Computed values

- W2Mo2Co (Cm), (010) surface, 6.3 Å film: DFT-PBEsol density of states within about 0.2 eV of the Fermi energy 0.970 states/eV per atom, electron spin polarization in an energy window around E$_{F}$ -12.72 %, highest spin magnetic moment among all atomic sites 1.145 Bohr magnetons
- HgTm (Pm$\bar{3}$m): DFT-PBEsol average volume per atom 24.7 A^3/atom; vs experiment: volume 23.96 Å³/atom (diffraction)
- MgBe2Te3 (Cc): r²SCAN+D3(BJ) enthalpy of formation -0.60 eV/atom
- LaCuO3 (R-3c): DFT-PBEsol density of states within about 0.4 eV of the Fermi energy 0.263 states/eV per atom
- MgNi$_{2}$P$_{2}$ (I4/mmm), platinum incorporated on the nickel sublattice, 1-in-10 replacement: DFT-PBEsol ΔE$_{sub}$ 0.47 eV
- AsAuLa (P3m1), neutral antisite arsenic on the gold sublattice, 27-site supercell, all Δμ = 0 relative to the elemental phases: DFT-PBEsol (remark: doubtful: a reported test of magnetic order or of stability may not show what is said of it) E$_{f}$ 0.00 eV
- two-layer pseudowollastonite (CaSiO3) (C2/c), Fe substituting for Si (site 1 of 2), 1 in 6: TM (remark: doubtful: it includes the strain energy of another functional's geometry) ΔE$_{sub}$ 6.07 eV
- P$_{2}$Rh$_{5}$Y$_{2}$ (P4/mmm), neutral yttrium vacancy defect (16-fold site), 36 atoms per supercell: DFT (r2SCAN) avg. 1NN radial relaxation around the defect (+ outward, − inward) -0.017 angstrom, maximum displacement of a host atom from its unrelaxed position 0.039 angstrom
- BaGe$_{4}$Pd$_{6}$ (P$\bar{6}$m2), tin incorporated on the germanium sublattice (9-fold site), 1-in-12 replacement: r²SCAN+rVV10 density of states within about 0.4 eV of the Fermi energy 0.410 states/eV per atom
- GaHgSbTe (R3m), (11$\bar{2}$0) surface, thickness t = 6.6 Å: MS0 ionisation energy 4.97 eV
- Rh4InSn6 (I-42m), (001) surface, 9.7 Å film: hybrid DFT (HSE06) E$_{vac}$ − E$_{F}$ 4.67 eV
- Al$_{3}$Ga$_{2}$N$_{5}$ (I$\bar{4}$m2), lead incorporated on the aluminum sublattice (site 1 of 2), 1-in-15 replacement: DFT (LDA) (remark: doubtful: it includes the strain energy of another functional's geometry) ΔE$_{sub}$ 6.46 eV
- AgPdSc$_{2}$ (P4/mmm), neutral antisite scandium on the silver sublattice, 32 atoms per supercell: OFR2 (remark: doubtful: the average over energy may be far from the value at the Fermi level itself, and can even change the other way) density of states within about 0.4 eV of the Fermi energy 0.842 states/eV per atom
- V4AlSe8 (F-43m), (001) surface, 5.0 Å film: hybrid DFT (HSE06) (remark: doubtful: the cells may be in different spin or electronic states, so their differences needn't come from the stated change) ionisation energy 6.24 eV
- BiN$_{2}$SnTi$_{4}$ (P$\bar{6}$m2), arsenic incorporated on the bismuth sublattice, 1-in-4 replacement: DFT (r2SCAN) (remark: doubtful) ΔE$_{sub}$ -1.40 eV
- Al$_{2}$As$_{4}$In$_{3}$Sb (Imm2), (100) surface, thickness t = 8.5 Å: HISS theoretical band-gap energy 1.75 eV
- χ-Co$_{3}$W: HSEsol density of states within about 0.4 eV of the Fermi energy 0.337 states/eV per atom, electron spin polarization in an energy window around E$_{F}$ 6.90 %, highest spin magnetic moment among all atomic sites 1.122 Bohr magnetons
- B$_{2}$F$_{8}$V (C2/m), neutral fluorine vacancy defect (site 1 of 3), 33 atoms per supercell: r²SCAN+D3(BJ) avg. 1NN radial relaxation around the defect (+ outward, − inward) -0.339 angstrom, maximum displacement of a host atom from its unrelaxed position 0.711 angstrom
- NaCl-type LaN: hybrid DFT (HSE06) theoretical band-gap energy 0.78 eV
- Pd$_{2}$SbZr (P6$_{3}$/mmc), arsenic incorporated on the antimony sublattice, 1-in-8 replacement: DFT (r2SCAN) density of states within about 0.4 eV of the Fermi energy 0.518 states/eV per atom
- AcAsOZn (P4/nmm): MACE-MPA-0 (machine-learned potential) lowest zone-center optical phonon frequency (negative if imaginary) 55.40 cm^-1
- Al$_{2}$Ga$_{2}$P$_{3}$Sb (C2), neutral antisite phosphorus on the aluminum sublattice, 32 atoms per supercell: sX-LDA theoretical largest eigenvalue gap in the neighborhood of the Fermi level 0.321 eV, theoretical E$_{gap}$ (HOMO-LUMO) 0.137 eV, total spin moment m$_{s}$ of the cell 0.000 Bohr magnetons, highest spin magnetic moment among all atomic sites 0.000 Bohr magnetons
- InRhSrZn (R3m), neutral antisite indium on the zinc sublattice, 32 atoms per supercell: DFT-PBEsol (remark: doubtful: the average over energy may be far from the value at the Fermi level itself, and can even change the other way) density of states within about 0.4 eV of the Fermi energy 0.560 states/eV per atom
- Ag$_{3}$Ba$_{5}$ (Fmmm), neutral interstitial barium, 32-atom simulation cell, Ba-rich chemical potentials: BEEF-vdW (remark: doubtful: it includes the strain energy of another functional's geometry) E$_{f}$ 1.75 eV